Ru₂IrCo₂ (#160) / LDA / mean density of states in a window of roughly ±0.4 eV centred on E_F 1.387 states/eV per atom / spin polarization near the Fermi level -2.59 % / maximum site-projected spin moment 0.885 Bohr magnetons
Ni₃Sb₂As₂ (#14), (0 1 0) surface, 6.4 Å thick / HISS / work function 4.98 eV
MgAg₂SnTeSe₃ (#8) / r²SCAN / mean atomic volume 28.8 A^3/atom
In2GaP2As (P-3m1), (11-20) surface, 9.5 Å film / HSEsol (remark: doubtful: it includes the strain energy of another functional's geometry) / E_surf 0.48 J/m²
wurtzite CdTe (#186), neutral tellurium vacancy defect (Vac_Te), 36-atom simulation cell / LDA / theoretical widest DOS gap near the Fermi level E_F 0.921 eV / theoretical HOMO-LUMO gap 0.921 eV [experimental value: CdTe (P63mc): band gap = 1.47 eV (film, UV-Vis absorption)]
Ir₅In₃ (#65), neutral iridium vacancy defect (Vac_Ir) (site 2 of 3), 32-atom simulation cell / HSE06 / mean density of states in a window of roughly ±0.4 eV centred on E_F 0.530 states/eV per atom
CaRuCoSi2 (I-4m2), Pt substituting for Co, 1 in 5 / r²SCAN+rVV10 / substitution energy E_sub -1.57 eV
TlHfSe₂Cl (#11), (0 1 0) surface, 11.3 Å thick / N12 / ionization energy 5.27 eV
RbHg (#2) / r²SCAN / volumetric mass density 5.564 g/cm^3 / average nearest-neighbor distance ⟨d_NN⟩ 3.367 Å / a 6.926 Å / b-axis lattice constant 7.261 Å / lattice parameter c 7.395 Å / average distance from Rb to its 13 nearest neighbors 4.096 Å
TaMo₂ReSe₈ (#25), neutral molybdenum vacancy defect (Vac_Mo) (site 1 of 2), 24-atom simulation cell / PBEsol+DMFT / largest lasting magnetic moment of any d shell in the paramagnetic regime 0.261 Bohr magnetons / largest instantaneous d-electron local moment 1.773 Bohr magnetons
Hf₃NbS₈ (#164), substitutional arsenic on the sulfur site (As_S) (site 3 of 4), 1 out of 24 / r²SCAN+D3(BJ) / mean density of states in a window of roughly ±0.4 eV centred on E_F 0.340 states/eV per atom
Mg₂Hg₆SeSTe₆ (#6) / SCAN (remark: doubtful: it includes the strain energy of another functional's geometry) / ΔH_mix relative to MgHg₃SeTe₃ (R3m) and MgHg₃STe₃ (R3m) -1.149 meV atom⁻¹
MnZnF₄ (#14) / PBEsol (remark: not the ground state) / Debye temperature derived from elastic moduli 385.9 K
Zr₃GeO₈ (#121), substitutional tellurium on the zirconium site (Te_Zr) (8-fold site), 1 out of 6 / r²SCAN / a 5.041 Å / lattice parameter c 10.65 Å / mean dopant–neighbour distance over the 8 closest atoms 2.298 Å / ΔV/V (per-atom volumes) 2.360 %
TaPdCu4 (F-43m), Hf substituting for Ta, 1 in 4 / PBEsol (remark: doubtful: the average over energy may be far from the value at the Fermi level itself, and can even change the other way) / mean density of states in a window of roughly ±0.4 eV centred on E_F 0.467 states/eV per atom
BaAg₂Te₂ (#62) / HSE06 / theoretical widest DOS gap near the Fermi level E_F 1.457 eV / theoretical HOMO-LUMO gap 1.457 eV
CaMg₂Cu₂ (#36), (0 1 0) surface, 9.0 Å thick / HSE06 / work function 3.30 eV
YInSe3 (R3m) / LDA / directionally averaged hole effective mass (harmonic mean) 0.410 m_e
Cu₂CdGeSTe₃ (#8), substitutional phosphorus on the tellurium site (P_Te) (site 1 of 2), 1 out of 12 / PBEsol / theoretical HOMO-LUMO gap 0.000 eV
Ca₂Pd₃, (110) surface slab, roughly 9 angstroms thick / HSE06 (remark: doubtful: this k-mesh is coarse for a metal) / work function 3.52 eV
GeBi₄Te₇ (#164), substitutional silicon on the tellurium site (Si_Te) (site 2 of 4), 1 out of 21 / r²SCAN+rVV10 / a 4.339 Å / lattice parameter c 23.95 Å / mean dopant–neighbour distance over the 3 closest atoms 2.793 Å / ΔV/V (per-atom volumes) -2.290 %
Co₄Cu, (110) surface slab, roughly 12 Å in thickness, corresponding to a {210} face of the cubic parent / HSE06 / mean density of states in a window of roughly ±0.2 eV centred on E_F 0.199 states/eV per atom / spin polarization near the Fermi level 30.62 % / maximum site-projected spin moment 2.285 Bohr magnetons
Ti₃WSi₈ (#21), substitutional indium on the silicon site (In_Si) (next to 9 Si, 4 Ti and 1 W), 1 out of 16 / r²SCAN / substitution energy E_sub 1.63 eV
NbW₃S₈ (#6), atomically thin sheet, 1L nanosheet / HSE06+D3(BJ) / mean density of states in a window of roughly ±0.2 eV centred on E_F 0.188 states/eV per atom
CaPt₃B (#99), substitutional sulfur on the boron site (S_B), 1 out of 8 / HSE06 (remark: doubtful) / substitution energy E_sub -0.16 eV
A15 Mo₃Ge, substitutional tin on the molybdenum site (Sn_Mo), 1 out of 24 / r²SCAN / mean density of states in a window of roughly ±0.4 eV centred on E_F 0.514 states/eV per atom
Sn₄AsTe₇ (#164), substitutional bromine on the tellurium site (Br_Te) (site 4 of 4), 1 out of 21 / r²SCAN+rVV10 / a 4.224 Å / lattice parameter c 24.38 Å / mean dopant–neighbour distance over the 6 closest atoms 3.226 Å / ΔV/V (per-atom volumes) 1.134 %
Pt₂AgAuGa₄ (#6) / PBEsol / B_0 123 GPa
La₂Ir₄CoAs₃ (#115), neutral iridium vacancy defect (Vac_Ir) (site 1 of 3), 30-atom cell, chemical potentials of the pure elements / r²SCAN+rVV10 (remark: doubtful: it includes the strain energy of another functional's geometry) / defect formation enthalpy ΔH_f 0.50 eV
Cd₂V₂O₇ (#12) / r²SCAN / directionally averaged hole effective mass (harmonic mean) 2.072 m_e / Voigt–Reuss–Hill shear modulus 30.04 GPa / VRH Young's modulus 81.57 GPa / ν_VRH 0.358 / polycrystalline P-wave velocity 5.365 km s⁻¹ / shear sound speed (polycrystalline) 2.525 km s⁻¹
HfTe (#129), substitutional molybdenum on the hafnium site (Mo_Hf), 1 out of 16 / rVV10 / substitution energy E_sub 1.66 eV
chalcopyrite CdSiAs2 (I-42d) / HSE06 / theoretical widest DOS gap near the Fermi level E_F 1.505 eV / theoretical HOMO-LUMO gap 1.505 eV [experimental value: band gap = 1.55 eV (chalcopyrite, at Γ)]